Computed values

SrRu2Sn2 (I4/mmm, tetragonal) by GGA-PBEsol => mean atomic volume 22.4 Å^3/atom
UB12 (Fm-3m) by r2SCAN meta-GGA => mean atomic volume 7.9 Å^3/atom [observed: volume 8.01 Å³/atom (diffraction)]
cinnabar (mercury sulfide), +1.5% shear strain between [1-100] and [11-20] by GW (G0W0@r2SCAN) => calculated direct band gap 2.813 eV [observed: unstrained HgS (hexagonal, P3121): band gap 2.0 eV (300 K)]
zinc metagermanate ilmenite by N12-SX => calculated direct band gap 4.801 eV
Mg3Ga2P4 (C2/c), at 6 GPa by PBE0 => calculated direct band gap 2.194 eV
Gd3Si7 (Cmmm, orthorhombic) by r2SCAN meta-GGA => min. optical phonon freq. at Γ (imag. as negative) -107.5 cm-1
ZrTaReMoS8 (Pmm2, orthorhombic) by r2SCAN meta-GGA (remark: doubtful: it includes the strain energy of another functional's geometry) => formation enthalpy -1.09 eV/atom
Ti3Cr2C2N3 (I4mm, tetragonal) by r2SCAN+SOC => net spin moment 0.51 μ_B/atom
BaVAs2O8 (C2/m, monoclinic), -0.5% biaxial strain in the (001) plane by GGA-PBEsol => mean atomic volume 14.3 Å^3/atom [observed: unstrained BaVAs2O8 (P21/c): volume 13.99 Å³/atom (diffraction)]
Ni2GaS3 (Cm, monoclinic), Cm order by PET-OMat-S (machine-learned potential) => bulk modulus 82 GPa
Pb2CdZnSe4 (Pm, monoclinic), at 1 GPa by HSE06 hybrid DFT => mean atomic volume 30.9 Å^3/atom
ZrNb2ReS8 (P3m1, trigonal), +6.75% shear strain between [1-100] and [11-20] by vdW-DF2 => calculated band-gap energy 0.00 eV
Ag6AsPO8 (R3, rhombohedral), -4.5% biaxial strain in the (10-10) plane, other dimensions held by r2SCAN meta-GGA (remark: doubtful) => strain energy 34.27 meV per atom
SiC2N4 (Pn-3m), +3.6% biaxial strain in the (111) plane, other dimensions held by DD-PBE0 => median ħω of optical transitions 9.647 eV
K2BaMnV2O8 (P-3m1), +2% biaxial strain in the (11-20) plane by HSE06 hybrid DFT => calculated band-gap energy 3.88 eV
Na5PO4Te (P4/nmm) by GGA-PBEsol => mean atomic volume 18.9 Å^3/atom
ZrSn2PtSe8 (P2/m, monoclinic), at 4 GPa by HSE06+D3 => mean atomic volume 22.9 Å^3/atom
Mg2SnTe4 (I-42m, tetragonal) by r2SCAN meta-GGA => average electron effective mass 0.53 m_0
YSiTe3 (P-31m, trigonal) by MACE-MPA-0+D3(BJ) (machine-learned potential) => G_Hill 13.02 GPa, E_Hill 31.73 GPa, elastic stiffness c11 59.50 GPa, elastic stiffness c12 13.91 GPa, elastic stiffness c13 4.04 GPa, elastic stiffness c33 24.65 GPa
cubic spinel germanium nitride, -2.4% biaxial strain in the (110) plane by PBEsol+D3 => mean atomic volume 9.6 Å^3/atom
TlCoF3 (P4/mmm, tetragonal) by GGA-PBEsol (remark: doubtful: it relaxed to a cell whose proportions differ from the given one's by over 8%) => net spin moment 0.00 μ_B/atom
Ag2ZnSiS2Se2 (C2, monoclinic) by SCAN0 => calculated band-gap energy 2.76 eV
CrAs2 (P63/mmc) by GGA-PBEsol => min. optical phonon freq. at Γ (imag. as negative) 65.16 cm-1
LaNiAs2 (P4/nmm, tetragonal) by rMS-RPBEl => electronic DOS in a window of about ±0.2 eV centered on the Fermi energy 0.702 states/eV per atom